Zn2(NH2)F3 (Pmmn) by derived from HSE06, and from the study of self-trapping (r2SCAN+rVV10, with the carrier's self-interaction removed), with any spin-orbit correction => theoretical band gap (including any spin-orbit correction) minus the self-trapped hole level depth 3.05 eV
Nb2S (P4/nmm) by PBEsol => magnetic moment per atom 0.00 μB per atom
Ho5Zr3Ir2Al2 (F-43m) by r²SCAN (remark: 4f moments left out) => largest local moment 0.54 μ_B, saturation magnetization 0.12 T, absolute spin polarisation at the Fermi level 10 %, energy gain of the FM state over the most stable alternative spin configuration 8 meV per magnetic atom
BaCu2CdO4 (I-42m), face: (0 0 1) by PBEsol, with faces that a learned potential relaxed and DFT didn't => E_form of a 5 nm particle from MLFF-relaxed slabs not re-relaxed in DFT -1.109 eV atom⁻¹
FeCoSi2 (P21), (1 0 -1)-oriented surface by r²SCAN => workfunction 4.99 eV
Sc3RuBr4 (Pnma), (1 0 0)-oriented surface by r2SCAN+rVV10 => surface energy σ 0.18 J/m2
CaHo2MgSe4 (I4/mmm) by r²SCAN (remark: 4f moments left out) => magnetic moment per atom 0.00 μB per atom
Sr5Sn2P6 (Pbam), (0 1 0)-oriented surface by r²SCAN => surface energy σ 0.72 J/m2
BiO2 (P4/m) by HSE06 => theoretical minimum direct band gap 2.05 eV [experimental value: BiO2 (C2/c): band gap = 2.0 eV (powder)]
ScGa5(BO3)6 (P-3) by r²SCAN => electronic contribution to the dielectric constant from r2SCAN 3.50
HfW7N12 (P-31m), (11-23) surface by r²SCAN => surface energy σ 2.18 J/m2
Na2GaRhSe4 (P2/m), start: r²SCAN by GW (G0W0@r2SCAN) => theoretical bandgap energy 1.65 eV
KNiIn4 (Cmcm), (0 1 0)-oriented surface, spin-restricted by r²SCAN => surface energy σ 0.52 J/m2
Ag2HgGeTe4 (Pmn21) by r2SCAN+rVV10 => magnetic moment per atom 0.00 μB per atom
Mg6Zn7InTe7Se7 (R3), (10-14)-oriented surface by r²SCAN (remark: may be polar) => surface energy σ 0.52 J/m2
La3Sb3N (C2/m), (1 0 -1)-oriented surface by r2SCAN+rVV10 => surface energy σ 0.74 J/m2
Li2Ti3N4 (R-3m) by r²SCAN => bulk modulus B0 177 GPa
KTl3Cr2V2Cl10F2 (P1), neutral vanadium vacancy by r²SCAN => ΔM_tot per vacancy 1 μ_B
MnCo2 (I4/mmm) by r²SCAN => density 8.13 g/cm³, signed distance to the hull of all other phases (positive above) 13 meV atom⁻¹, cohesive energy per atom 4.37 eV atom⁻¹, electronic DOS g(EF) 0.34 per eV per atom
Mg2HfGe5Se12 (P312) by r²SCAN => bulk modulus B0 24 GPa
Ni8Cu3ZnGa2Ge5 (Amm2) by r²SCAN => V/N 13.1 Å3/atom
Ta4CoSe2 (I4/mmm) by r2SCAN+rVV10 => V/N 17.8 Å3/atom
CuBe3Zn2 (R-3m), (0001)-oriented surface by RPBE => chlorine adsorption energy calculated with the RPBE functional -1.67 eV, OH adsorption energy (RPBE) -1.76 eV, E_ads(Cl) − E_ads(OH) (RPBE) 0.09 eV
KInS2 (P212121) by r2SCAN+rVV10 => bulk modulus B0 29 GPa